DFT results

orthorhombic TiNbRu3Al (space group No. 38) | SCAN | density of states within about 0.2 eV of the Fermi energy 0.158 states/eV per atom
cubic Cs2SiH6 (space group No. 225) | DFT (r2SCAN) (remark: without LO-TO splitting) | ω_max(Γ) 1803 1/cm
tetragonal Ta4WV (space group No. 123) | DFT (r2SCAN) | atomic volume 16.9 Å³ per atom
rhombohedral MgS2O6 (space group No. 146) | rVV10 (remark: doubtful) | hole effective mass m_h* harmonically averaged over directions 2.743 m₀
cubic ordered KMg0.5Zn0.5F3 (space group No. 225) | DFT-PBEsol | atomic volume 13.0 Å³ per atom
hexagonal tungsten sesquioxide (space group No. 194) | HSE06+D3(BJ) | atomic volume 10.8 Å³ per atom
tetragonal Sn2Cu (space group No. 140) | r2SCAN+SOC | formation enthalpy 0.16 eV per atom
tetragonal RuSn2 (space group No. 140) | DFT (r2SCAN) | density of states within about 0.4 eV of the Fermi energy 0.623 states/eV per atom | directionally averaged bare plasma frequency 5.525 eV | ab-plane unscreened plasma frequency 5.900 eV | c-axis Drude plasma frequency 4.686 eV | bulk resistivity × MFP, directional mean 10.98 10⁻¹⁶ Ω m² | product of resistivity and electron mean free path in the ab plane 10.01 10⁻¹⁶ Ω m²
tetragonal LiYS2 (space group No. 141) | PET-MAD-S 1.6+D3(BJ) (machine-learned potential) | formation enthalpy -2.23 eV per atom
monoclinic silver vanadium trioxide (space group No. 8) | PBEsol+DMFT | maximum PM-phase persistent d-shell moment 0.000 Bohr magnetons | maximum equal-time d-shell moment 1.497 Bohr magnetons
1T-hafnium(IV) sulfide (space group No. 164), +3.6% uniaxial strain along [1-100], other dimensions held | r2SCAN+rVV10 | elastic strain energy 12.94 meV atom⁻¹ | uniaxial stress (tension positive) 5.133 GPa
monoclinic ordered Cd0.25Zn0.75Se0.5Te0.5 (space group No. 8) | DFT-PBEsol | lowest optical phonon frequency at Γ (imaginary shown as negative) 36.61 1/cm
tetragonal Sr2CaRuS6 (space group No. 87) | DFT (r2SCAN) | atomic volume 22.3 Å³ per atom
BeMg2Zn2Te5 (space group R3m), -2.4% uniaxial strain along [1-100] | DFT-PBEsol (remark: without LO-TO splitting) | ω_max(Γ) 471 1/cm
elpasolite Cs2LiLaCl6 (space group Fm-3m) | DFT (LDA) | formation enthalpy -2.35 eV per atom
WC-type zirconium monotelluride | DFT (LDA) | atomic volume 23.1 Å³ per atom [experiment: volume = 23.68 Å³/atom (diffraction)]
CdY3C (space group Pm-3m) | AM05 | atomic volume 23.1 Å³ per atom
NaAuBaTeSe (space group P2), -2.4% uniaxial strain along [010] | DFT (r2SCAN) | longest center-to-vertex distance in the Na coordination polyhedron 3.373 Å | mean ε_trans 0.964 %
orthorhombic HfRhPdCu (space group No. 47) | PET-OMat-S (machine-learned potential) | atomic volume 15.1 Å³ per atom
tetragonal SrTiN2 (space group No. 122) | r2SCAN-L | atomic volume 15.6 Å³ per atom
orthorhombic WIr5 (space group No. 65) | DFT (r2SCAN) | formation enthalpy -0.23 eV per atom
wurtsalt ZnZrN2 (space group No. 156), +3% biaxial strain in the (0001) plane | PET-MAD-S 1.6 (machine-learned potential) | atomic volume 12.8 Å³ per atom
tetragonal AgCuCdGeSe4 (space group No. 82) | PET-OMAD-S+D3(BJ) (machine-learned potential) | atomic volume 23.2 Å³ per atom
tetragonal ordered CeMnSi0.25Ge0.75 (space group No. 107) | DFT-PBEsol | atomic volume 18.4 Å³ per atom